compound	symmetry	system	functional	remark	result	observed
AuSnAl6	P4/mmm, no. 123	1 + 1 superlattice	DFT-PBEsol	doubtful: the k-mesh, or the interpolation on it, may be too coarse	density of states N(E) averaged over approximately E_F ± 0.4 eV 0.435 states/eV per atom	-
AlGaAsP	P-4m2, no. 115	4 + 4 superlattice	DFT-PBEsol	-	volume 22 Å³ per atom	-
MnP-type PtGe	-	-	MACE-MPA-0 (machine-learned potential)	-	formation energy from the elements -0.5 eV atom⁻¹	formation enthalpy = -91 kJ/mol (by direct synthesis calorimetry)
MgSn2I6	P-31m	-	DFT (LDA)	-	hole effective mass (harmonic mean over directions) 0.396 mₑ	-